First-principles data

Calculations on NiP (space group Fm-3m) with r2SCAN yield a magnetization M of 0.00 Bohr magnetons per atom.
Calculations on a (112)-oriented surface of Ra2BiO4 (space group I4/mmm) with r2SCAN yield a work function φ of 2.38 eV.
With r²SCAN+U, we obtain for TaWO2F4 (space group I4/m) a maximum on-site magnetic moment of 1.37 μB, a saturation magnetization of 0.00 T and a min(E_non-FM) − EFM of -35 meV per magnetic atom.
With r²SCAN+D4, we obtain for Y4C3Br4 (space group P2/m) an atomic volume of 23.0 Å3/atom.
With Boltzmann equation in r²SCAN, we obtain for AgCuSc2Te4 (space group P3m1) (temperature: 300) an average lattice thermal conductivity at 300 K from the Boltzmann transport equation with r2SCAN of 1.49 W m-1 K-1, a lowest directional κL at 300 K (r2SCAN, phonon BTE) of 0.90 W m-1 K-1, a ratio of κL in the most conductive direction to that in the least conductive at 300 K (Boltzmann transport, r²SCAN) of 1.99, an average phonon linewidth-to-frequency ratio at 300 K from the Boltzmann transport equation with r2SCAN of 4.33 % and a wave-like tunneling fraction of the lattice thermal conductivity at 300 K from the Boltzmann transport equation with r2SCAN of 7.40 %.
With HSE06, we obtain for Ba3MnO4(PO4) (space group R3m) a maximum on-site magnetic moment of 1.51 μB, a saturation magnetization of 0.00 T and a min(E_non-FM) − EFM of -1 meV per magnetic atom.
Calculations on NbOCl2 (space group C2) with r²SCAN+rVV10 yield a bulk elastic modulus of 34 GPa.
Calculations on Cs2CuP (space group Cmcm) with r2SCAN yield a magnetization M of 0.00 Bohr magnetons per atom.
With r2SCAN, we obtain for the (001) surface of RuIr2ZnGa2SnGe (space group Pnn2) an E_surf of 1.74 J/m^2.
Calculations on a (511)-oriented surface of pyrite-type CdSe2 (space group Pa-3) with r²SCAN+rVV10 yield an E_surf of 0.53 J/m^2.
Calculations on Au2InGaTe4 (space group I222) (temperature: 600, bands: hse06, carriers: electrons, doping: 19) with AMSET without the carriers' screening of phonons (r²SCAN's bands fitted to HSE06's, with spin-orbit coupling) yield a S (AMSET, ne = 10¹⁹ cm⁻³, T = 600 K) of -220 μV K⁻¹, an n-type PF_max at 600 K calculated with AMSET of 10.2 μW/(cm K²), a peak n-type thermoelectric power factor S²σ at 600 K along the most favorable axis, from AMSET of 11.8 μW/(cm K²), a best-to-worst-axis S²σ ratio at 600 K from AMSET, at the electron concentration that maximizes the best-axis S²σ of 1.7 and a maximum n-type thermoelectric figure of merit at 600 K for an assumed κL of 0.45.
With HSE06+D3, we obtain for CdInGaSnP4 (space group I-4) a formation energy of -0.26 eV atom⁻¹.
With r²SCAN+rVV10, we obtain for La2SF4 (space group R-3m) a magnetization M of 0.00 Bohr magnetons per atom.
Calculations on NaAl4W3Re4O27 (space group P2_1) (pH: 7) with a Pourbaix diagram (r²SCAN, with tabulated energies of ions and oxides) yield a ΔG_pbx (pH 7, 1.23 V) of 0.24 eV atom⁻¹, a dissolved plus gaseous atom fraction on an O- and H-free basis (pH = 7, E = 1.23 V) of 67 % and a volume of oxygen-bearing solid decomposition products relative to the original volume at 1.23 V and pH 7 of 0.4.
Calculations on Sc4SiBiTe2 (space group R-3m) with r2SCAN yield a density of 5.63 g cm⁻³, an energy above the lowest-energy combination of other phases of 39 meV per atom, a cohesive energy of 4.53 eV atom⁻¹ and a DOS(EF) of 0.32 per eV per atom.
With r2SCAN, we obtain for TiV4MoSi2 (space group P-4m2) (remark: the magnetic order is undecided) a magnetization M of 0.18 Bohr magnetons per atom.
Calculations on Ba7Cd2Zn4Hf4O21 (space group Cmmm) with r2SCAN yield a density of 7.25 g cm⁻³ and a cohesive energy of 5.60 eV atom⁻¹.
Calculations on NaCuAl2Te4 (space group C2/m) with r²SCAN+rVV10 yield an E of 31.2 GPa.
With r²SCAN+rVV10, we obtain for Li2Be5P4 (space group P-42m) a formation energy of -0.44 eV atom⁻¹.
Calculations on ScSnTe (space group P4/nmm) with r2SCAN yield a shear elastic modulus of 35 GPa and an E of 88 GPa.
With r2SCAN, we obtain for a (012)-oriented surface of Hf3CN (space group Fddd) an E_surf of 2.26 J/m^2.
With r2SCAN, we obtain for KSnS2Cl (space group Pnma) a shear elastic modulus of 17 GPa and an E of 42 GPa.
Calculations on In2AsSe (space group P-3m1) with HSE06+D3 yield an atomic volume of 28.1 Å3/atom.
With r2SCAN, we obtain for MnGeO4 (space group Pmn21) a density of 5.71 g cm⁻³, an energy above the lowest-energy combination of other phases of 1 meV per atom and a cohesive energy of 4.96 eV atom⁻¹.
With r²SCAN+rVV10, we obtain for BiV3O9 (space group C2/c) a formation energy of -2.30 eV atom⁻¹.
Calculations on Cs5SnP3 (space group P2_1/c) with DD-r²SCANH with spin-orbit coupling yield a DD-r2SCANH minimum direct gap minus fundamental gap of 0.04 eV.
Calculations on MoRuB4 (space group P-6m2) with r2SCAN yield a shear elastic modulus of 218 GPa and an E of 528 GPa.
Calculations on In3AlGeSiAs4 (space group Pmn2_1) with HSE06 with spin-orbit coupling yield a DOS effective mass of electrons in the n region of 0.22 m₀ and a calculated smallest vertical gap relative to the band gap Eg of 0.00 eV.
Calculations on BeSiS3 (space group Cmc2_1) with MPB, on r²SCAN with the gap of HSE06 yield a shortest wavelength with anomalous dispersion in a waveguide of 641 nm.
With vdW-DF-cx, we obtain for PaTe (space group Cmcm) an atomic volume of 26.2 Å3/atom.
With r2SCAN, we obtain for NaTl2ScF6 (space group Fm-3m) a density of 6.22 g cm⁻³, an energy above the lowest-energy combination of other phases of -32 meV per atom and a cohesive energy of 4.57 eV atom⁻¹.
With r2SCAN, we obtain for HfZrAs2 (space group R-3m) an atomic volume of 20.0 Å3/atom.